Simulation summary

r²SCAN+rVV10 predicts that zirconium(IV) selenide in P-3m1 (remark: without LO-TO splitting) has a highest zone-center phonon of 252 cm⁻¹. DFT (PBEsol) predicts that TiSO5 in Pnma has a lattice constant a of 11.11 Å, a lattice constant b of 5.255 Å, a lattice constant c of 6.589 Å, a density of 2.762 g/cm³, a mean distance to the nearest neighbour of 1.561 Å and a shortest distance from Ti to its first shell of neighbours of 1.787 Å. As measured, TiSO5 (Pnma) has a = 10.953, b = 5.152, c = 6.426 Å (298 K, diffraction, on the paper's own axes). As measured, TiSO5 (phase not stated) has a density of 2.96 g/cm³. MACE-MPA-0 (machine-learned potential) predicts that Cu2NiCo in Pmm2 (+1% uniaxial deformation along [100]) has an energy relative to the unstrained cell of 0.631 meV/atom and a uniaxial stress, positive in tension of 1.740 GPa. MACE-MPA-0 (machine-learned potential) gives Zr2Hf3O10 in I4/mmm ((001) plane strained biaxially by +3%) a volume of 11.7 Å³ per atom. PBE+U gives CoFe2BO5 in P-1 a volume of 11.3 Å³ per atom. Tersoff (force field) predicts that β-carborundum (-1% uniaxial deformation along [001]) (remark: without LO-TO splitting) has a highest zone-center phonon of 1010 cm⁻¹. As measured, unstrained SiC (3C (zinc blende), F-43m) has a highest zone-centre phonon of 797.5 cm⁻¹ (292 K, FTIR reflectance). r2SCAN meta-GGA predicts that HgPbSe2 in R-3m has a volume of 26.5 Å³ per atom. r2SCAN meta-GGA predicts that AlGaSb2 in Cm (+3% uniaxial deformation along [010]) has a lattice constant a of 14.40 Å, a lattice constant b of 4.491 Å, a lattice constant c of 12.14 Å, a density of 4.761 g/cm³, a mean distance to the nearest neighbour of 2.665 Å and a shortest distance from Ga to its first shell of neighbours of 2.660 Å. PBE+U predicts that vanadium(III) metaphosphate in Cc has a lattice constant a of 13.48 Å, a lattice constant b of 6.563 Å, a lattice constant c of 9.640 Å and a β of the conventional cell of 126.7 °. PBE+D3(BJ) predicts that wurtzite cadmium(II) sulfide in P63mc has a volume of 25.6 Å³ per atom. Experiment gives it a volume of 25.12 Å³/atom (diffraction). DFT-LDA gives PbSi3C6 in R3m a density of states within about 0.2 eV of the Fermi level of 0.184 states/eV per atom. DFT (PBE) predicts that ZrC2O6 in C222 (remark: doubtful) has a hole mass (harmonic mean over directions) of 2.297 m_e.